Simulation summary

MACE-MPA-0 (machine-learned potential) run on TiNiSi2 (Pmn21) finished: ΔHf = -0.57 eV/atom
DFT (PBE) run on monoclinic InGaO3 (C2/m), substitutional Ge on the Ga site, 1 in 6 finished: cell length a = 13.30 Å, lattice parameter b = 3.274 Å, c lattice constant = 6.108 Å, mean dopant–neighbour distance over the 4 closest atoms = 1.812 Å, ΔV/V (per-atom volumes) = 1.472 %
DFT (PBE) run on B20 NiSi (P213), (001) face, 4.5 Å film finished: electronic DOS in a window of about ±0.2 eV centered on the Fermi energy = 0.322 states/eV per atom
DFT (PBEsol) run on FeCoTe2 (Imm2), (100) face, 3.9 Å film (remark: doubtful) finished: electronic DOS in a window of about ±0.2 eV centered on the Fermi energy = 1.000 states/eV per atom, spin polarization around the Fermi energy = -18.93 %, maximum site-projected spin moment = 2.287 μ_B
DFT (PBEsol) run on Ti2GeSi3 (C2221), (110) face, 17.9 Å film finished: ⟨dNN⟩ = 2.523 Å, film thickness t from the outermost nuclear positions = 16.88 Å, smallest interatomic separation = 2.477 Å
DFT (PBE) run on hcp Gd finished: net magnetic moment μ = 7.68 μB/atom [experiment: saturation moment per atom = 7.55 μB (0 K)]
PET-OMat-S (machine-learned potential) run on V3Mn3Sn2 (P-6m2) finished: ΔHf = -0.01 eV/atom
DFT (PBEsol) run on wurtzite ZnSe finished: ΔHf = -0.67 eV/atom [experiment: ZnSe (F-43m): formation enthalpy = -163 kJ/mol]
PBE+D3(BJ) run on KSbO2 (C2/c), (001) face, 11.5 Å film finished: electron affinity χ = 2.55 eV
rev-vdW-DF2 run on rhombohedral GeSe, freestanding sheet, 2 layers (remark: doubtful) finished: electron affinity χ = 3.67 eV [experiment: GeSe (Pnma): electron affinity = 4.27 eV (ionisation energy less the band gap)]
optB88-vdW run on orthorhombic PdSe2 (Pbca) finished: electronic DOS in a window of about ±0.4 eV centered on the Fermi energy = 0.578 states/eV per atom
LAK run on Zr3CN2 (I4/mmm) finished: electronic DOS in a window of about ±0.4 eV centered on the Fermi energy = 0.239 states/eV per atom
MS2 run on P, freestanding sheet finished: electron affinity χ = 4.15 eV
HSE06@PBE run on sanmartinite (ZnWO4), (001) face, 5.0 Å film finished: electron affinity χ = 3.38 eV
DFT (PBEsol) run on Zr4CN3 (Pm-3m), neutral C antisite on the N site, 32-atom cell finished: electronic DOS in a window of about ±0.4 eV centered on the Fermi energy = 0.300 states/eV per atom
WC run on Pd2GeSi (Pmn21), (100) surface, 5.2 Å film finished: electron work function = 4.54 eV
PET-OMAD-S (machine-learned potential) run on CaAgGaSb2 (P3m1), (11-20) face, 6.8 Å film finished: E_surf = 0.48 J/m^2
PW91 run on MoTe2, Sb substituting for Te in a sheet, 4.17% Sb (remark: doubtful) finished: theoretical largest energy gap near the Fermi level = 0.966 eV
DFT (PBEsol) run on MoRu3Si4 (P-6m2) finished: theoretical Eg = 0.00 eV
DFT (PBE) run on TiNi2Al3 (P-3m1), (10-10) surface, 4.8 Å film finished: electronic DOS in a window of about ±0.2 eV centered on the Fermi energy = 0.893 states/eV per atom
HSE06 hybrid DFT run on InAlPAs (P3m1), neutral Al-on-P antisite (next to 3 Al and 1 In), 36-atom cell (remark: doubtful: the moment doesn't fit the electron count, so bands are partly filled on this k-mesh) finished: theoretical largest energy gap near the Fermi level = 1.042 eV, theoretical E_LUMO − E_HOMO = 0.000 eV, net spin magnetic moment per cell = 1 μ_B, maximum site-projected spin moment = 0.165 μ_B
r2SCAN meta-GGA run on HfMoAs4 (Cm), substitutional Zn on the As site (next to 3 As, 2 Hf and 3 Mo), 1 in 24 finished: substitution energy = 1.03 eV
PBE+D3(BJ) run on Na4SnO3 (P1), neutral Na vacancy (site 4 of 4), 32-atom cell (remark: doubtful: the moment doesn't fit the electron count, so bands are partly filled on this k-mesh) finished: net spin magnetic moment per cell = 0.767 μ_B, maximum site-projected spin moment = 0.044 μ_B
DFT (PBE) run on CoNiAs2 (Pnnm) finished: electronic DOS in a window of about ±0.2 eV centered on the Fermi energy = 0.704 states/eV per atom
r²SCAN+rVV10 run on rutile VO2 (P42/mnm), (100) surface, 9.1 Å film (remark: doubtful: differences from other cells or methods may come from unequal k-meshes, smearings or other settings) finished: maximum site-projected spin moment = 1.110 μ_B
PBE+D3(BJ) run on WMoSe2Te2 (P3m1) finished: cell length a = 3.387 Å, c lattice constant = 13.20 Å
vdW-DF-cx run on Ag (R-3m), (0001) face, 21.3 Å film finished: electronic DOS in a window of about ±0.2 eV centered on the Fermi energy = 0.296 states/eV per atom
DFT-LDA run on WMo2S6 (Cm), substitutional Bi on the Mo site (site 2 of 2), 1 in 6 (remark: doubtful) finished: net spin magnetic moment per cell = 0.000 μ_B, maximum site-projected spin moment = 0.000 μ_B
PBE+D3(BJ) run on TaNbW2Se8 (P-6m2) finished: cell length a = 3.348 Å, c lattice constant = 25.35 Å
DFT-LDA run on Heusler Ni2MnSn, (110) face, 6.4 Å film finished: electronic DOS in a window of about ±0.2 eV centered on the Fermi energy = 0.622 states/eV per atom, spin polarization around the Fermi energy = -18.70 %, maximum site-projected spin moment = 3.967 μ_B
PBE0@PBE run on beta-Ge3N4, (0001) face, 4.7 Å film finished: ionization potential = 7.32 eV
DFT (PBEsol) run on Cd2SeTe (R3m), under -2.4% of biaxial strain in the (0001) plane ({111} on the underlying cubic axes) finished: cell length a = 4.343 Å